At the optPBE-vdW level, Mg₄SnSiO₈ (P3m1, No. 156) shows a volume of 11.6 Å³/atom. At the PBEsol+SOC level, CoNi₂In (P4/mmm, No. 123) shows a magnetic moment of 0.51 μB/atom. At the rVV10 level, C₆H₂Br₂N₂O (P2₁2₁2₁, No. 19) shows a volume of 13.8 Å³/atom. When C6H2Br2N2O (P212121) is measured, the volume is 13.87 Å³/atom (200 K, diffraction). At the r2SCAN+rVV10 level, Ge₂SiC (R3̄m, No. 166) (at 2 GPa) shows a density of states within about 0.2 eV of the Fermi level of 0.194 states/eV per atom.